DFT results

formula; functional; isotropic shear modulus [GPa]; isotropic Young's modulus [GPa]; isotropic Poisson's ratio; elastic constant C11 [GPa]; elastic constant C12 [GPa]; elastic constant C13 [GPa]; expt.
half-Heusler titanium cobalt antimonide; OFR2; 82.9; 211; 0.274; 287; 90.2; 90.2; Young's modulus = 196 GPa (sound velocities)